DFT results

GFN1-xTB (tight binding) predicts that Al₄InPAs₄ (R3m) has a volume of 22.5 Å³ per atom. LDA gives AgHg2GaTe4 (I-42m) (-1.2% biaxial strain in the (001) plane) a volume of 31.4 Å³ per atom. BEEF-vdW predicts that Nb₂ZrCaB₈ (Immm) has a volume of 10.0 Å³ per atom. LDA predicts that BiSbSSe₂ (C2/m) has a volume of 25.5 Å³ per atom. r2SCAN+rVV10 gives Sn₂SSeTe₂ (P3m1) (remark: doubtful: it relaxed to a cell whose proportions differ from the given one's by over 8%) a volume of 28.0 Å³ per atom. OFR2 predicts that WNb₂TiP₄ (Pmm2) has a volume of 15.2 Å³ per atom. r2SCAN+rVV10 predicts that Cu₅SbTe₂ (I4/mmm) has a volume of 18.6 Å³ per atom. PBEsol gives molybdenum monoarsenide (P6̄m2) a volume of 15.8 Å³ per atom. rVV10 predicts that InScSb₂Se₆ (R3m) has a volume of 27.0 Å³ per atom. Experiment gives Cu2LiSi (Fm-3m) at ambient pressure a volume of 12.04 Å³/atom (diffraction). PET-OMAD-S (machine-learned potential) predicts that Cu₂LiSi (Fm3̄m) (under an applied pressure of 15 GPa) has a volume of 10.3 Å³ per atom. r2SCAN gives ThLaN₂I (P2₁/m) a volume of 26.1 Å³ per atom. PET-MAD-S 1.6 (machine-learned potential) predicts that MgBe4S2Se3 (Imm2) has a volume of 17.6 Å³ per atom. r2SCAN predicts that Li2SiF6 (P-31m) has a volume of 8.9 Å³ per atom. HSE06 gives MoSiGe (P3₂12) (under an applied pressure of 9 GPa) a volume of 13.4 Å³ per atom. PBEsol gives Sn₂CaSe₃ (Immm) a volume of 26.3 Å³ per atom. MACE-MPA-0 (machine-learned potential) gives Ag₂NiLa₃ (P4/mmm) a volume of 26.1 Å³ per atom.